formula, space group, case, functional, result, lab value
LiCdH2, P4/mmm, at 10 GPa, DFT-PBEsol, density of states within about 0.2 eV of the Fermi level 0.151 states/eV per atom; mean Fermi velocity 10.02 10⁵ m/s, -
ordered MnSe0.5Te0.5, P-6m2, -, PET-OMat-S (machine-learned potential), volume 21.2 Å³ per atom, -
Ag, -, -, DFT-r2SCAN, volume 17.3 Å³ per atom, "volume = 17.05 Å³/atom (293 K, diffraction)"
KBaTi2O6, P4/mmm, biaxially strained by +2.4% in the (001) plane, DFT (LDA), lattice constant a 4.005 Å; lattice constant c 7.750 Å; density 4.917 g/cm³; mean distance to the nearest neighbour 2.123 Å; shortest distance from K to its first shell of neighbours 2.796 Å; longest distance from K to its first shell of neighbours 2.832 Å, -